DFT results

PET-OMAD-S (machine-learned potential) predicts that InGa₂As₃ in P6₃mc, #186 has a direction-averaged lattice contribution to the thermal conductivity at 300 K of 13.23 W/(m K), a 300 K lattice thermal conductivity (LTC) transverse to the c axis of 14.46 W/(m K), a lattice thermal conductivity in the c direction at 300 K of 10.77 W/(m K) and an isotropic average of the lattice thermal conductivity tensor at 300 K in the absence of isotopic disorder of 13.34 W/(m K).
DFT-r2SCAN predicts that Y₂Mn₂FeCoGe₄ in C222, #21 has a length of lattice vector a of 5.616 angstrom, a cell parameter along the b axis of 10.87 angstrom, a lattice constant c of 5.610 angstrom, a D_calc of 6.723 g/cc and an average nearest-neighbor distance ⟨dNN⟩ of 2.584 angstrom.
DFT-PBEsol predicts that Ag2Te in Cmcm has an atomic volume of 25.0 Å³ per atom. When Ag2Te (P21/c) is measured, the volume is 22.56 Å³/atom (297 K, diffraction).
HSEsol+SOC predicts that NbTa₃ in P4₂/mmc, #131 has an atomic volume of 18.1 Å³ per atom.
DFT (LDA) gives YTiRh2 in P4/mmm a density of states within about 0.2 eV of the Fermi energy of 0.878 states/eV per atom and a ⟨vF⟩ of 2.979 10⁵ m/s.
DFT-r2SCAN gives Sn₃GeTe₄ in R3m, #160 an atomic volume of 31.9 Å³ per atom.
SCC-DFTB (tight binding) gives Ag in Fm-3m a density of states within about 0.2 eV of the Fermi energy of 0.338 states/eV per atom and a ⟨vF⟩ of 11.67 10⁵ m/s.
DFT-PBEsol gives Mg2AsI in R3m a min. optical phonon freq. at Γ (imag. as negative) of 35.89 cm-1.